Simulation summary

formula & space group & case & functional & remark & theoretical optical gap [eV] & experiment \\
\hline
rock-salt cesium fluoride & - & geometry optimized with r2SCAN & r²SCAN with independent particles and r²SCAN's gap, where absorption reaches 1 per μm & by direct transitions alone, 0.38 eV above the indirect gap & 6.52 & band gap 10.0 eV \\
γ-germanium nitride & No. 227 & geometry optimized with r2SCAN & G0W0 and the Wannier-Mott model, for the lowest exciton, which may be dark or indirect & with the binding by the Wannier–Mott model & 3.50 & - \\
K3CdB5O10 & P21/c & on the r2SCAN structure & r²SCAN with independent particles and HSE06's gap, where absorption reaches 1 per μm & by direct transitions alone, 0.27 eV above the indirect gap & 5.94 & - \\
thallium tetrathiophosphate & No. 62 & using the r2SCAN-rVV10 relaxed structure & r²SCAN+rVV10 with independent particles and HSE06's gap, where absorption reaches 1 per μm & - & 2.99 & band gap 2.0 eV (from S K emission and absorption edges, error 0.2 eV, X-ray emission and absorption) \\
SmBiW2O9 & Pnma & on the r2SCAN structure & G0W0 and the Bethe-Salpeter equation, for the lowest exciton, which may be dark or indirect & 4f levels left out & 4.15 & - \\
wurtzite aluminum nitride & No. 186 & geometry optimized with r2SCAN & r²SCAN with independent particles and HSE06's gap, where absorption reaches 1 per μm & - & 5.67 & band gap 6.2 eV (2H, direct) \\
rock-salt strontium telluride & - & using the r2SCAN-rVV10 relaxed structure & r²SCAN+rVV10 with independent particles and HSE06's gap, where absorption reaches 1 per μm & by direct transitions alone, 0.82 eV above the indirect gap & 3.26 & smallest direct gap 3.6 eV (optical spectroscopy) \\
lawrencite (FeCl2) & R-3m & on the r2SCAN+U+rVV10 structure & r²SCAN+U+rVV10 with independent particles and HSE06's gap, where absorption reaches 1 per μm & - & 3.64 & - \\
Sn$_{2}$K$_{2}$S$_{5}$ & No. 15 & using the r2SCAN-rVV10 relaxed structure & r²SCAN+rVV10 with independent particles and HSE06's gap, where absorption reaches 1 per μm & by direct transitions alone, 0.24 eV above the indirect gap & 2.64 & band gap 2.36 eV (monoclinic) \\
orthorhombic palladium disulfide & No. 61 & using the r2SCAN-rVV10 relaxed structure & r²SCAN+rVV10 with independent particles and HSE06's gap, where absorption reaches 1 per μm & by direct transitions alone, 0.98 eV above the indirect gap & 1.84 & band gap 0.7 eV \\
LBO (lithium triborate) & - & geometry optimized with r2SCAN & r²SCAN with independent particles and HSE06's gap, where absorption reaches 1 per μm & - & 8.69 & band gap 7.78 eV (298 K, direct) \\
Bi$_{2}$Mg$_{2}$Ca & No. 164 & using the r2SCAN-rVV10 relaxed structure & r²SCAN+rVV10 with independent particles and HSE06's gap, where absorption reaches 1 per μm & - & 1.29 & - \\
calcium zinc oxysulfide & No. 186 & geometry optimized with r2SCAN & r²SCAN with independent particles and HSE06's gap, where absorption reaches 1 per μm & - & 4.07 & optical gap 4.5 eV (the peak of the host exciton's band, not its onset, at 10 K, by luminescence excitation spectroscopy, on a powder) \\
zircon (ZrSiO$_{4}$) & - & geometry optimized with r2SCAN & G0W0 and the Bethe-Salpeter equation, for the lowest exciton, which may be dark or indirect & estimated for the indirect exciton, with the direct one at 6.52 eV & 6.23 & band gap 6.5 eV (body-centred tetragonal, approximate) \\
Tl$_{2}$TeI$_{6}$ & No. 14 & using the r2SCAN-rVV10 relaxed structure & r²SCAN+rVV10 with independent particles and HSE06's gap, where absorption reaches 1 per μm & by direct transitions alone, 0.14 eV above the indirect gap & 2.20 & optical gap 1.47 eV (optical) \\
CsAg5Te3 & P42/mnm & on the r2SCAN+rVV10 structure & r²SCAN+rVV10 with independent particles and HSE06's gap, where absorption reaches 1 per μm & - & 0.79 & - \\